When Mn2Hg2S3Te in Pmmm is calculated with DFT (PBEsol) (remark: not the ground state), the volume per atom is 20.7 Å³ per atom.

We ran DFT (r2SCAN) on Sc3B2N5 in I-4m2 and found that its computed min. direct gap is 1.071 eV.

When Cu3AlS4 in I-42m is calculated with OFR2 (remark: doubtful: it includes the strain energy of another functional's geometry), the E_f is -0.59 eV per atom.

We ran DFT (PBEsol) on CrAu2 in I4/mmm, No. 139 (+1.2% uniaxial strain along [001]) and found that its mean ε_trans is -0.479 %.

When neptunium(III) fluoride in P63/m, No. 176 is calculated with PBEsol+SOC, the magnetic moment per atom is 0.92 μ_B/atom.

When BaSn in P4/mmm, No. 123 is calculated with DFT-LDA (remark: doubtful: it includes the strain energy of another functional's geometry), the E_f is -0.63 eV per atom.

When AlB2-type CrB2 in P6/mmm is calculated with DFT (PBEsol), the volume per atom is 7.4 Å³ per atom. Experiment gives it a volume of 7.82 Å³/atom (diffraction).

We ran DFT (r2SCAN) on Mo3Pd in Pm-3n (on the lattice of Nb3Pd) and found that its Poisson's ratio from the Hill-averaged bulk and shear moduli is 0.362, its longitudinal wave speed cL in a polycrystal is 4.640 km s⁻¹, its polycrystalline transverse sound velocity is 2.160 km s⁻¹ and its Debye temperature (elastic) is 279.9 K.